[r2SCAN] Co in Fm-3m: electronic density of states near the Fermi level (within about 0.2 eV) = 0.702 states/eV per atom, mean magnitude of the group velocity on the Fermi surface = 5.210 10⁵ m/s, near-E_F spin polarization = -65.01 %, largest local magnetic moment (spin contribution) = 1.915 Bohr magnetons; vs experimental value: Co (cubic close-packed (fcc), nanocrystalline, Fm-3m): ordered moment 1.8 μB (film, 21.6 nm, for Co, 300 K, SQUID magnetometry)
[PBEsol] CsCl-type AlSc, +1.5% (111) biaxial strain: electronic density of states near the Fermi level (within about 0.2 eV) = 0.421 states/eV per atom, mean magnitude of the group velocity on the Fermi surface = 4.510 10⁵ m/s, strain energy per atom = 5.537 meV per atom, mean in-plane normal stress in the tension-positive convention = 3.023 GPa
[WC] MgZnGeSb2 in P-6m2, at 1 GPa: electronic density of states near the Fermi level (within about 0.2 eV) = 0.358 states/eV per atom
[LDA] AgAl in Cmmm, constrained to the IrAg lattice: electronic density of states near the Fermi level (within about 0.2 eV) = 0.308 states/eV per atom, mean magnitude of the group velocity on the Fermi surface = 10.70 10⁵ m/s